DFT results

## ZnCd4S4Te [Imm2], (100)-oriented surface, thickness t = 8.3 Å
PET-OMat-S (machine-learned potential) results
surface energy γ: 0.27 J m⁻²

## Cu8Si3Ge [I4mm]
r2SCAN results
near-Fermi-level density of states (DOS, window half-width ≈ 0.4 eV): 0.311 states/eV per atom
Cu2Ge–Cu2Si mixing energy (P4/nmm endmembers as reference): 3.844 meV/atom

## Pd3Ru3Ta2 [Pmmm], indium replacing palladium (In_Pd) (next to 2 Pd, 6 Ru and 4 Ta), 1 out of 12
PBEsol results
near-Fermi-level density of states (DOS, window half-width ≈ 0.4 eV): 0.682 states/eV per atom

## Cu2Nb3 [I4/mmm], (110)-oriented surface, thickness t = 6.9 Å
PET-MAD-S 1.6 (machine-learned potential) results
surface energy γ: 2.03 J m⁻²

## SnZn5Ca3Li3 [Imm2]
PBEsol results
remark: doubtful: the cell and its end members may not have kept one structure
Ca6Zn5Sn–Li6Zn5Sn mixing energy (Immm endmembers as reference): 54.48 meV/atom

## Mn2IrN [P-6m2]
r2SCAN results
near-Fermi-level density of states (DOS, window half-width ≈ 0.4 eV): 0.989 states/eV per atom

## Pd2Mg4Ca [P4_2/mnm]
PBEsol results
formation energy per atom: -0.44 eV/atom

## Cu2Pt7Ca3 [C2/m]
MS1 results
near-Fermi-level density of states (DOS, window half-width ≈ 0.4 eV): 0.547 states/eV per atom

## Sn5Cd4GeO16 [P-1]
HSE06 results
calculated largest eigenvalue gap in the neighborhood of the Fermi level: 2.641 eV
calculated highest occupied to lowest unoccupied eigenvalue gap: 2.641 eV

## Nb2Ni3Si [P63/mmc], (10-10) surface, 8.3 Å film
HSE06 results
calculated band-gap energy: 0.00 eV

## SnGe4S3Te2 [R3m]
PBEsol results
calculated smallest valence-to-conduction band gap at the same k-point: 0.288 eV

## Cd4MgSeTe4 [Cm], (010)-oriented surface, thickness t = 6.8 Å
TM results
remark: doubtful: it includes the strain energy of another functional's geometry
surface energy γ: 0.34 J m⁻²

## RuUSi [Pnma], lanthanum replacing uranium (La_U), 1 out of 8
PBEsol results
remark: doubtful: the cells may be in different spin or electronic states, so their differences needn't come from the stated change
near-Fermi-level density of states (DOS, window half-width ≈ 0.4 eV): 1.348 states/eV per atom

## Al6NP4As [Pm], Sb substituting for P (site 4 of 4), 1 in 8
optB88-vdW results
remark: doubtful: the k-points may have missed a band edge, or a crossing of bands
calculated highest occupied to lowest unoccupied eigenvalue gap: 0.092 eV

## MgKRbCl4 [I4mm], bismuth replacing magnesium (Bi_Mg), 1 out of 5
r²SCAN+D3(BJ) results
total spin moment ms of the cell: 1 μB
maximum atom-resolved spin moment: 0.378 μB

## Sc8CAs3S3 [R-3m], phosphorus replacing arsenic (P_As), 1 out of 6
PET-OMat-S (machine-learned potential) results
ΔE_sub: -0.45 eV

## BiSnPd2In [C2/m]
HSE06 results
near-Fermi-level density of states (DOS, window half-width ≈ 0.4 eV): 0.339 states/eV per atom

## SnBeSb2, thin film exposing the (110) face, thickness: approx. 11 Å, indexing: ordered cell, substitution: P for outermost Sb
PBEsol results
mean NN distance: 2.387 angstrom
thickness d from the bottommost to the topmost atom: 8.296 angstrom
nearest-neighbor distance between a substituted site and the rest of the film: 2.137 angstrom

## AlInS2 [Ima2], (010)-oriented surface, thickness t = 18.0 Å
HISS results
electron affinity: 3.47 eV

## In4Pd5Sc [P4/mmm], neutral interstitial oxygen (O_i), 40-atom cell, chemical potentials of the pure elements
WC results
remark: doubtful: it includes the strain energy of another functional's geometry
formation energy: -3.64 eV

## Cd2Ge2PBiAs2 [C2]
PET-OMat-S (machine-learned potential) results
volume per atom: 27.7 A^3/atom

## ZrHf2S3Se3 [R3]
HSE06+D3 results
volume per atom: 24.3 A^3/atom

## tetragonal diiron boride
r²SCAN+rVV10 results
near-Fermi-level density of states (DOS, window half-width ≈ 0.4 eV): 0.462 states/eV per atom
electron spin polarization in an energy window around EF: -44.26 %
maximum atom-resolved spin moment: 2.496 μB
experiment: ordered moment 1.9 μB (tetragonal CuAl2-type, for Fe)

## Cr2Ti2C3 [C2/m], (110)-oriented surface, thickness t = 11.3 Å
HSE06 results
calculated band-gap energy: 0.00 eV

## Y2Ni3Cu [P63/mmc], (10-10) surface, 13.2 Å film
r2SCAN results
surface energy γ: 1.41 J m⁻²

## CuCeOTe [P4/nmm]
SevenNet-l3i5 (machine-learned potential) results
volume per atom: 19.4 A^3/atom

## TaRb2F2Br4 [C2/m], (110)-oriented surface, thickness t = 17.8 Å
HSE06 results
calculated band-gap energy: 0.00 eV

## Mo2Nb3 [I4/mmm]
PBEsol results
near-Fermi-level density of states (DOS, window half-width ≈ 0.4 eV): 0.784 states/eV per atom

## WTiAs2 [Pmc2_1]
PET-OMAD-S (machine-learned potential) results
volume per atom: 16.3 A^3/atom

## AlCuIrHf [F-43m], (110)-oriented surface, thickness t = 11.0 Å
vdW-DF-cx results
remark: doubtful: it includes the strain energy of another functional's geometry
surface energy γ: 2.13 J m⁻²

## ZnCd4S3Se2 [Cm]
PET-MAD-S 1.6 (machine-learned potential) results
bulk elastic modulus: 57 GPa

## Mo2Ta6Hf [C2/m], (100)-oriented surface, thickness t = 9.8 Å
r²SCAN+SOC results
electron work function: 3.93 eV